First-principles data

| Crystal | Space group | Case | measured | Method | Remark | Volume [Å³/atom] |
|---|---|---|---|---|---|---|
| Bi₂ZnZr₆ | #189 | - | - | r2SCAN | - | 23 |
| Co₂MnGe₀.₂₅Sn₀.₇₅ | #225 | random solid solution | - | r2SCAN | - | 13 |
| Ba₃NbOP₃ | #62 | - | - | r²SCAN+rVV10 | - | 30 |
| CdSiAs0.5P1.5 | I-42d | random alloy | - | r2SCAN | - | 22 |
| As₂CaNi₂ | #139 | - | - | r2SCAN | - | 16 |
| rosiaite-type strontium metaantimonate | - | - | volume = 14.35 Å³/atom (294 K, diffraction) | r2SCAN | - | 15 |
| CuGaₓB₁₋ₓSe₂ (x = 0.5) | #122 | random solid solution | - | r2SCAN | - | 19 |
| Lu₂Ru₀.₇₅Sn₁.₂₅O₇ | #227 | random solid solution | - | r2SCAN | - | 12 |
| ordered Cd₀.₂Zn₀.₈S | #156 | - | - | r2SCAN | - | 21 |
| Bi₃SbTe₆ | #11 | - | - | r²SCAN+rVV10 | - | 36 |
| AlNi₂O₄ | #227 | - | - | r²SCAN+U | - | 10 |
| Ni₁₋ₓAlₓ (x = 0.508) | #225 | random solid solution | - | r2SCAN | - | 12 |
| PdTe₁₋ₓBiₓ (x = 0.5) | #194 | random solid solution | - | r2SCAN | - | 22 |
| MoSeS | #194 | random solid solution | - | r²SCAN+rVV10 | - | 19 |
| Cr₁₋ₓMoₓ (x = 0.25) | #229 | random solid solution | - | r2SCAN | - | 14 |
| ordered ZnTe₀.₁₂₅Se₀.₈₇₅ | #216 | - | - | r2SCAN | - | 23 |
| Ni₃Ge₀.₅Fe₀.₅ | #221 | random solid solution | - | r2SCAN | - | 11 |
| B0.923Ga0.077P | F-43m | random alloy | - | r2SCAN | - | 12 |
| HfₓCr₁₋ₓN (x = 0.25) | #225 | random solid solution | - | r2SCAN | - | 10 |
| Ba₂IrNi₂ | #166 | - | - | r²SCAN+rVV10 | - | 29 |
| Co₁₋ₓRhₓ (x = 0.254) | #225 | random solid solution | - | r2SCAN | - | 12 |
| Ba₂Mg₀.₇₅Zn₀.₂₅TeO₆ | #225 | random solid solution | - | r2SCAN | - | 13 |
| Ba5V2.5Co2.5O14 | C2/m | random alloy | - | r²SCAN+U | - | 14 |
| CuInₓAl₁₋ₓTe₂ (x = 0.9) | #122 | random solid solution | - | r²SCAN+rVV10 | - | 30 |
| As₂CuGa₃Se₂ | #115 | - | - | r2SCAN | - | 22 |
| K₂O₁₂P₄Sr | #82 | - | volume = 14.74 Å³/atom (296 K, diffraction) | r2SCAN | - | 15 |
| Ba0.5Sr1.5SiO4 | Pnma | random alloy | - | r2SCAN | The cell didn't keep the structure that is given, since the atoms of one kind of site moved 0.33 Å together, so its values are those of a distorted form | 15 |
| NbFeₓRh₁₋ₓP (x = 0.25) | #62 | random solid solution | - | r2SCAN | - | 14 |
| Fe₇Zn | #139 | - | - | r2SCAN | - | 12 |
| ZnFe2(SeO3)4 | Pc | - | - | r²SCAN+U | - | 14 |
| TiₓV₁₋ₓAu₄ (x = 0.25) | #87 | random solid solution | - | r2SCAN | - | 17 |
| Ti3C2O | C2/m | - | - | r2SCAN | - | 10 |